We ran GGA-PBE on a 2D slab of monoclinic NbOBrI in C2 (2L) and found that its conduction band minimum below the vacuum level is 4.80 eV.

We ran GGA-PBE on a (112̄0)-oriented rhombohedral InScCdO₄ surface in R3m (thickness t = 5.2 Å) and found that its conduction band minimum below the vacuum level is 4.05 eV.

Experimentally, BN (cubic, F-43m) has an electron affinity of -0.3 eV. When a 2D slab of rhombohedral BN (4L) is calculated with vdW-DF-cx (remark: doubtful), the conduction band minimum below the vacuum level is 1.70 eV.

When a sheet of BiSbTe3 in R3m (3 layers) is calculated with PBE+D3 (remark: doubtful), the conduction band minimum below the vacuum level is 4.20 eV.

We ran HSE06@PBE on a (110)-oriented zinc blende SnC surface (film thickness: 9.0 Å, termination: H) and found that its conduction band minimum below the vacuum level is 2.46 eV.

Measurements on the (10-10) surface of GaN (P63mc) find an electron affinity of 4.06 eV ((10-10) face, scanning tunnelling spectroscopy in vacuum). When the (10-10) surface of wurtzite GaN in P63mc (11.2 Å film) is calculated with HSE06@PBE, the conduction band minimum below the vacuum level is 3.88 eV.

When a 2D slab of monoclinic ordered BiSbSe₁.₅Te₁.₅ in Cm (2L) is calculated with PBE+D3 (remark: doubtful), the conduction band minimum below the vacuum level is 5.13 eV.

When the (11-20) surface of CuPt-ordered Ga2PAs in R3m (7.8 Å film) is calculated with PBE0@PBE, the conduction band minimum below the vacuum level is 3.49 eV.